DFT results

## HfSnPtS6 (space group P312), sheet, 1 layer
r2SCAN+rVV10+SOC results
CBM depth below vacuum: 4.97 eV

## In5Al3As6Sb2 (space group P1, no. 1), neutral Sb(i) center, 32-site supercell
AM05 results
calculated energy gap between occupied and unoccupied states: 0.000 eV

## zircon scandium vanadate, Pd(V) center, on 1 of 8 sublattice sites
r2SCAN+D3(BJ) results
calculated largest eigenvalue gap in the neighborhood of the Fermi level: 0.941 eV
calculated energy gap between occupied and unoccupied states: 0.691 eV
measured: undoped ScVO4 (I41/amd): optical gap 3.49 eV (77 K, lowest band of the luminescence excitation spectrum)

## ZrB12 (space group Fm-3m)
DFT-LDA results
electronic density of states near the Fermi level (within about 0.4 eV): 0.102 states/eV per atom

## Hf2Se3 (space group C2/c, no. 15), (010) surface, 5.6 Å thick
DFT (PBEsol) results
remark: doubtful
electronic density of states near the Fermi level (within about 0.2 eV): 0.610 states/eV per atom

## Cs2NaScH6 (space group Fm-3m, no. 225), (110) surface, 9.4 Å thick
DFT (PBEsol) results
calculated band-gap energy: 2.46 eV

## CsInBr2 (space group C2/c)
optPBE-vdW results
average volume per atom: 43.6 Å³/atom

## Ca3Sn (space group P6_3/m, no. 176)
DFT (PBEsol) results
remark: without LO-TO splitting
highest-frequency Γ mode without LO–TO splitting: 211 cm-1

## NpOs2Si2 (space group I4/mmm)
HISS results
calculated band-gap energy: 0.00 eV

## InGaBSb3 (space group Imm2, no. 44)
DFT (PBEsol) results
remark: without LO-TO splitting
highest-frequency Γ mode without LO–TO splitting: 475 cm-1

## SrAcFeO4 (space group I4mm, no. 107), Sn(Fe) center, on 1 of 5 sublattice sites
r2SCAN meta-GGA results
ΔE_sub: 0.36 eV

## Sr5MgIn4 (space group P4/mmm, no. 123), (110) surface, 11.4 Å thick
HSE12s results
calculated band-gap energy: 0.00 eV